Q: What does r2SCAN meta-GGA give for HgUO4 (Cmmm, #65)?
A: The ΔHf is -2.29 eV per atom.

Q: What does r2SCAN+rVV10 give for LaTcN2 (P4/mmm, #123)?
A: The ΔHf is -1.11 eV per atom.

Experiment gives LiMoN2 (R3) a formation enthalpy of -390 kJ/mol (high-temperature calorimetry).
Q: What does r2SCAN meta-GGA give for LiMoN2 (R3m, #160)?
A: The ΔHf is -0.61 eV per atom.

Q: What does r2SCAN meta-GGA give for ZrTiGe2 (Cmcm, #63)?
A: The ΔHf is -0.72 eV per atom.

Task: estimate the r2SCAN+rVV10 result for Cs2NaBiCl6 (P-3m1).
Answer: ΔHf -1.91 eV per atom

Task: estimate the DFT (PBE) result for fcc PdH.
Answer: ΔHf -0.06 eV per atom

Q: What does HSE06 hybrid DFT give for ZnBeTe2 (I-42d, #122)?
A: The ΔHf is -0.55 eV per atom.

Task: estimate the DFT (PBEsol) result for GeB5O7F3 (Cc, #9).
Answer: ΔHf -2.42 eV per atom

Task: estimate the r2SCAN+rVV10 result for CsPb2Cl4F (I4/mcm, #140).
Answer: ΔHf -1.84 eV per atom

Task: estimate the r2SCAN meta-GGA result for K3VO4 (P213, #198).
Answer: ΔHf -2.35 eV per atom

Q: What does r2SCAN meta-GGA give for BaB2Se4 (I422, #97)?
A: The ΔHf is -0.85 eV per atom.

Task: estimate the r2SCAN+D4 result for Au(NH3)Br (P21/m, #11).
Answer: ΔHf -0.38 eV per atom

Q: What does HSE06 hybrid DFT give for Rb2NaP (Cmcm, #63)?
A: The ΔHf is -0.23 eV per atom.

Task: estimate the r2SCAN+rVV10 result for BiAlB2S6 (P1, #1).
Answer: ΔHf -0.59 eV per atom

Task: estimate the DFT (PBEsol) result for Y2AlSi3 (P6/mmm).
Answer: ΔHf -0.62 eV per atom

Q: What does r2SCAN meta-GGA give for Li2CrP2 (P63/mmc, #194)?
A: The ΔHf is -0.45 eV per atom.

Task: estimate the r2SCAN+rVV10 result for K2AuAs (Cmcm, #63).
Answer: ΔHf -0.60 eV per atom

In experiments on Ba(ClO4)2 (phase not stated), the formation enthalpy is -800 kJ/mol (298.15 K).
Task: estimate the r2SCAN meta-GGA result for Ba(ClO4)2 (Fddd, #70).
Answer: ΔHf -0.71 eV per atom

Task: estimate the r2SCAN+rVV10 result for SrCo2BP (I4mm, #107).
Answer: ΔHf -0.57 eV per atom

When ScO(OH) (orthorhombic) is measured, the formation enthalpy is -1093.3 kJ/mol (298 K).
Task: estimate the r2SCAN+rVV10 result for ScO(OH) (R3m).
Answer: ΔHf -2.83 eV per atom

Q: What does r2SCAN+rVV10 give for Tl4Sn2SiO3(PO4)2 (P21)?
A: The ΔHf is -1.91 eV per atom.

Task: estimate the r2SCAN+rVV10 result for Li2PtGa2 (R-3m, #166).
Answer: ΔHf -0.66 eV per atom

Task: estimate the r2SCAN meta-GGA result for CsNbMoO6 (Ima2, #46).
Answer: ΔHf -2.54 eV per atom

Task: estimate the DFT (PBEsol) result for ZnF3 (I4/mcm, #140).
Answer: ΔHf -1.64 eV per atom